Computed values

3R-molybdenum ditelluride by the study of doping limits (r2SCAN+rVV10, against HSE06's band edges) => p-type doping limit above the valence-band top -0.87 eV, n-type doping limit below the conduction-band bottom -0.66 eV
Sr3Ga2V3O12 (Ia-3d) by HSE06 hybrid DFT => calculated least direct gap 2.74 eV, calculated band gap with spin-orbit coupling 2.72 eV
Ag3CrF6 (R-3) by HSE06 hybrid DFT => calculated least direct gap 3.08 eV
Mg3(BO3)2 (R-3) by HSE06 hybrid DFT => net moment 0.00 μB per atom
Hf6N5 (C2/m) by r2SCAN meta-GGA => surface energy of the lowest termination of the easiest face 1.63 J/m², work function of the lowest termination of the easiest face 2.61 eV
Sr2SnTe4 (Ama2), elements: metals by r2SCAN+rVV10 => energy of the cheapest swap of two unlike atoms 1.87 eV
MgPt2Si (11-21) surface (P63/mmc) by r2SCAN meta-GGA => work function 4.48 eV
In2Ti3O7 (100) surface (P21/m) by r2SCAN+rVV10 => ionization potential 4.51 eV
RaAg2GeS4 (I-42m) by HSE06 hybrid DFT => calculated least direct gap 2.45 eV, calculated band gap with spin-orbit coupling 1.74 eV, density 5.41 g/cm³, energy above competing phases -44 meV/atom
Ni6ZnGa5 (0001) surface (P-6m2) by r2SCAN meta-GGA => adsorption energy of H by r2SCAN -0.83 eV, adsorption energy of Cl by r2SCAN -1.45 eV, adsorption energy of H less that of Cl by r2SCAN 0.62 eV
ScHfVSiO8 (I-4m2), (310) surface by r2SCAN meta-GGA (remark: may be polar) => surface energy 1.14 J/m²
VBO4 (Pnma) by HSE06 hybrid DFT => calculated band gap 4.12 eV
InAlSe2 (C2/c), (001) surface by r2SCAN+rVV10 => ionization potential 5.64 eV
Cd3Sc2Ge3O12 garnet by r2SCAN meta-GGA => net moment 0.00 μB per atom
Tc3Si (P42/n) by r2SCAN meta-GGA => volume 13.8 Å³ per atom
chalcopyrite lithium indium selenide (I-42d) by HSE06 hybrid DFT => calculated least direct gap 2.57 eV, calculated band gap with spin-orbit coupling 2.45 eV [expt.: LiInSe2 (Pna21): band gap 2.8 eV (295 K, optical absorption); LiInSe2 (orthorhombic, Pna21): band gap 2.86 eV (direct)]
Cu2BeSiSe2S2 (Pc) by HSE06 hybrid DFT => energy of formation -0.66 eV per atom
TiMoTe4 (Pm) by r2SCAN+D4 => shear modulus 20 GPa, Young's modulus 51 GPa
LiCa3AlAs2Se2 (P2/m) by r2SCAN+rVV10 => bulk modulus 55 GPa
Ti2W2Au2C3 (0001) surface (P-3m1) by r2SCAN meta-GGA => surface energy 1.24 J/m²
SrPa2O6 (Immm), (101) surface by r2SCAN meta-GGA => surface energy 0.73 J/m²
V4Au2C3 (P-3m1), (0001) surface by r2SCAN meta-GGA (remark: on (0001), next to Au) => barrier to splitting gaseous H2O in r2SCAN 1.77 eV, barrier to splitting adsorbed H2O in r2SCAN 2.01 eV, transition-state energy for splitting H2O in r2SCAN 1.77 eV
HfNbC2 (R-3m) by r2SCAN meta-GGA => volume 11.8 Å³ per atom
Lu3CuGeS7 (P63) by HSE06 hybrid DFT => calculated band gap 2.64 eV